[optB88-vdW] InN (remark: doubtful): shear modulus (Hill average) = 50.03 GPa, Young's modulus (Hill average) = 132.0 GPa, elastic constant C11 = 194.6 GPa, elastic constant C12 = 95.27 GPa, elastic constant C13 = 76.66 GPa, elastic constant C33 = 206.1 GPa [experiment: C12 104 GPa (298 K); InN (P63mc): C11 225 GPa (film, grazing-incidence inelastic x-ray scattering), C13 108 GPa (film, grazing-incidence inelastic x-ray scattering), C33 265 GPa (film, grazing-incidence inelastic x-ray scattering)]
[SevenNet-l3i5 (machine-learned potential)] CuZn3O4 (C2/m): shear modulus (Hill average) = 49.80 GPa, Young's modulus (Hill average) = 132.1 GPa, Poisson's ratio (Hill average) = 0.326, longitudinal speed of sound in a polycrystal = 5.434 km/s, transverse speed of sound in a polycrystal = 2.761 km/s, elastic Debye temperature = 423.6 K
[EAM (force field)] Au: shear modulus (Hill average) = 27.53 GPa, Young's modulus (Hill average) = 78.28 GPa, elastic constant C11 = 186.5 GPa, elastic constant C12 = 157.5 GPa, elastic constant C44 = 42.20 GPa, Poisson's ratio (Hill average) = 0.422 [experiment: shear modulus 28 GPa (fcc, 293 K), Young's modulus 78 GPa (isotropic), C11 201.6 GPa (single crystal, 0 K), C12 163 GPa (single crystal, 300 K), C44 42 GPa (cubic, single crystal, 296.5 K), Poisson's ratio 0.425 (300 K, fully annealed bulk)]
[DFT (PBEsol)] AlGaO3 (Imma) (remark: doubtful): shear modulus (Hill average) = 91.23 GPa, Young's modulus (Hill average) = 239.2 GPa
[PET-MAD-S 1.6 (machine-learned potential)] In2YN3 (P-3m1): shear modulus (Hill average) = 96.16 GPa, Young's modulus (Hill average) = 242.1 GPa, elastic constant C11 = 323.1 GPa, elastic constant C12 = 104.1 GPa, elastic constant C13 = 82.73 GPa, elastic constant C33 = 321.6 GPa
[DFT (PBE)] NbNaO2 (P63/mmc): shear modulus (Hill average) = 100.3 GPa, Young's modulus (Hill average) = 245.7 GPa, elastic constant C11 = 357.8 GPa, elastic constant C12 = 105.5 GPa, elastic constant C13 = 49.31 GPa
[PET-MAD-S 1.6 (machine-learned potential)] VHfB2 (Pmc21): shear modulus (Hill average) = 180.3 GPa, Young's modulus (Hill average) = 415.9 GPa, Poisson's ratio (Hill average) = 0.153, longitudinal speed of sound in a polycrystal = 6.825 km/s, transverse speed of sound in a polycrystal = 4.367 km/s, elastic Debye temperature = 641.8 K
[SevenNet-0 (machine-learned potential)] FeCoF4 (Cmmm): shear modulus (Hill average) = 23.31 GPa, Young's modulus (Hill average) = 64.68 GPa
[DFT (r2SCAN)] Ga2InP3 (P3m1): shear modulus (Hill average) = 47.85 GPa, Young's modulus (Hill average) = 119.9 GPa, elastic constant C11 = 149.1 GPa, elastic constant C12 = 46.31 GPa, elastic constant C13 = 41.23 GPa
[EAM (force field)] Co2Al2WTi (Pm): shear modulus (Hill average) = 50.66 GPa, Young's modulus (Hill average) = 136.1 GPa, highest zone-centre vibration of the computed cell = 456.3 cm⁻¹, energy relative to the Imm2 order = -16.78 meV/atom
[SevenNet-0 (machine-learned potential)] NbBiBa2O6 (P4/mmm): shear modulus (Hill average) = 49.87 GPa, Young's modulus (Hill average) = 129.8 GPa, elastic constant C11 = 219.7 GPa, elastic constant C12 = 65.65 GPa, elastic constant C13 = 55.90 GPa, elastic constant C33 = 191.3 GPa
[PET-OMat-S (machine-learned potential)] RuHfN2 (P4/mmm): shear modulus (Hill average) = 122.6 GPa, Young's modulus (Hill average) = 318.2 GPa, elastic constant C11 = 416.2 GPa, elastic constant C12 = 243.5 GPa, elastic constant C13 = 117.7 GPa, elastic constant C33 = 574.1 GPa